Simulation summary

PBE gives Co3 Ni1 Si8 (space group R-3m) (-0.5% axial strain in the [11-20] direction) a c of 37.30 Å, a theoretical density of 4.945 g/cm3, a mean nearest-neighbor separation of 2.302 Å, a shortest Ni–X distance (X in the first shell) of 2.334 Å, a distance from Ni to its farthest first-shell neighbor of 2.384 Å and a mean transverse strain ε_trans of 0.162 %.
PBEsol predicts that InGaAl2O6 (space group R3) (-3.6% biaxial strain in the (10-10) plane) has a c of 13.07 Å, a theoretical density of 5.922 g/cm3, a mean nearest-neighbor separation of 1.876 Å, a shortest Ga–X distance (X in the first shell) of 1.879 Å, a distance from Ga to its farthest first-shell neighbor of 2.150 Å and an out-of-plane strain normal to (10-10) of 2.958 %.
PBEsol gives As1 Ga2 P1 (space group P-4m2) (-0.5% biaxial strain parallel to (100)) a c of 11.02 Å, a theoretical density of 4.808 g/cm3, a mean nearest-neighbor separation of 2.387 Å, a shortest As–X distance (X in the first shell) of 2.423 Å, a distance from As to its farthest first-shell neighbor of 2.429 Å and an out-of-plane strain normal to (100) of 0.279 %.
PBE predicts that Ag4 As1 Sb1 (space group P4mm) (-3% axial strain in the [100] direction) has a c of 6.833 Å, a theoretical density of 8.561 g/cm3, a mean nearest-neighbor separation of 2.783 Å, a shortest Sb–X distance (X in the first shell) of 2.761 Å, a distance from Sb to its farthest first-shell neighbor of 3.008 Å and a mean transverse strain ε_trans of 1.257 %.
When unstrained Bi2 S3 (bismuthinite, stibnite type, Pnma) is measured, the density is 6.8081 g/cm³ (299 K, X-ray diffraction). PBE+D3(BJ) predicts that Bi2 S3 (space group R-3m) (+1% axial strain in the [11-20] direction) has a c of 27.25 Å, a theoretical density of 6.697 g/cm3, a mean nearest-neighbor separation of 2.775 Å, a shortest S–X distance (X in the first shell) of 2.728 Å, a distance from S to its farthest first-shell neighbor of 2.969 Å and a mean transverse strain ε_trans of -0.334 %.
r²SCAN predicts that O4 Sc1 Ta1 (space group I-4m2) (-1.5% axial strain in the [100] direction) has a c of 10.37 Å, a theoretical density of 6.085 g/cm3, a mean nearest-neighbor separation of 1.988 Å, a shortest Ta–X distance (X in the first shell) of 1.968 Å, a distance from Ta to its farthest first-shell neighbor of 1.995 Å and a mean transverse strain ε_trans of 0.529 %.
In the lab, unstrained AgIn2 (tetragonal, I4/mcm) shows a = 6.869, c = 5.604 Å. PBEsol gives φ-AgIn2 (space group I4/mcm) (+1.2% biaxial strain in the (100) plane) a c of 5.657 Å, a theoretical density of 8.551 g/cm3, a mean nearest-neighbor separation of 2.898 Å, a shortest In–X distance (X in the first shell) of 2.933 Å, a distance from In to its farthest first-shell neighbor of 3.680 Å and an out-of-plane strain normal to (100) of -1.179 %.
When C8 Rb1 (Fddd) is measured, a = 4.926, b = 8.532, c = 22.471 Å (X-ray diffraction, on the paper's own axes). r²SCAN predicts that C8 Rb1 (space group Fddd) (remark: doubtful) has a c of 22.56 Å.
PBE+D3(BJ) predicts that Cd1 Cl2 (space group P-4m2) (remark: doubtful) has a c of 5.200 Å.
PBE+D3(BJ) gives Mo1 Nb1 S8 Ti2 (space group P-6m2) (-0.8% axial strain in the [11-20] direction) a c of 23.55 Å, a theoretical density of 4.164 g/cm3, a mean nearest-neighbor separation of 2.422 Å, a shortest Nb–X distance (X in the first shell) of 2.452 Å, a distance from Nb to its farthest first-shell neighbor of 2.458 Å and a mean transverse strain ε_trans of 0.218 %.
PBEsol gives Al5 As3 P2 (space group I-4m2) (-2% axial strain in the [100] direction) a c of 28.23 Å, a theoretical density of 3.229 g/cm3, a mean nearest-neighbor separation of 2.401 Å, a shortest P–X distance (X in the first shell) of 2.374 Å, a distance from P to its farthest first-shell neighbor of 2.388 Å and a mean transverse strain ε_trans of 0.515 %.
Experiment gives WO3 (P21/c) a = 7.297, b = 7.528, c = 7.68 Å (monoclinic, powder, P21/n setting, XRD Rietveld refinement, on the paper's own axes) and a density of 7.16 g/cm³ (crystalline, approximate). PBEsol gives monoclinic WO3 (space group P21/c) a c of 7.699 Å, a theoretical density of 7.002 g/cm3, a mean nearest-neighbor separation of 1.809 Å, a lattice parameter β (conventional cell) of 90.37 ° and a shortest O–X distance (X in the first shell) of 1.790 Å.